First-principles data

[HSE06] FeB-type thorium monosilicide: formation energy = -0.83 eV per atom; vs measured: formation enthalpy -30.6 kcal/mol (298 K)
[HSEsol] zirconium tin carbide MAX phase (P6_3/mmc): formation energy = -0.95 eV per atom
[r2SCAN-L] YbTe (Fm-3m): formation energy = -1.72 eV per atom
[RPBE] orthorhombic rubidium antimonide RbSb (P2_12_12_1): formation energy = -0.44 eV per atom; vs measured: formation enthalpy -100 kJ/mol (298.15 K, National Bureau of Standards selected value)